Simulation summary

Experiment gives MnSe (F-43m) a volume of 24.64 Å³/atom (diffraction). Calculations on zinc-blende MnSe (space group No. 216) with GGA-PBEsol yield a volume per atom of 24.6 Å^3/atom.

Calculations on CrHf2Si2 (space group No. 127) with r²SCAN yield a volume per atom of 15.9 Å^3/atom.

Calculations on Ga3GeTa4V4 (space group No. 10) with PET-OMat-S (machine-learned potential) yield a volume per atom of 15.4 Å^3/atom.

With GGA-PBEsol, we obtain for SbGaO2Se (space group P4mm) a volume per atom of 16.3 Å^3/atom.

With PET-OMat-S (machine-learned potential), we obtain for BiC2GaSc4 (space group No. 187) a volume per atom of 18.3 Å^3/atom.

With PET-OMat-S (machine-learned potential), we obtain for FePdNi4 (space group C2/m) a volume per atom of 11.7 Å^3/atom.

With PET-MAD-S 1.6 (machine-learned potential), we obtain for Al4N6ScY (space group No. 6) a volume per atom of 10.5 Å^3/atom.

Calculations on Ni7Cu2 (space group P-31m) with SevenNet-l3i5 (machine-learned potential) yield a volume per atom of 11.0 Å^3/atom.

With MACE-MPA-0 (machine-learned potential), we obtain for InMnF3 (space group C2/m) (remark: not the ground state) a volume per atom of 20.2 Å^3/atom.

Calculations on CsFSrTe (space group No. 129) with GGA-PBEsol yield a volume per atom of 30.3 Å^3/atom.

Calculations on S2V (space group No. 160) with HSE06+D3(BJ) yield a volume per atom of 16.2 Å^3/atom.

With GGA-PBEsol, we obtain for BaGe2N4Sr (space group No. 82) a volume per atom of 14.9 Å^3/atom.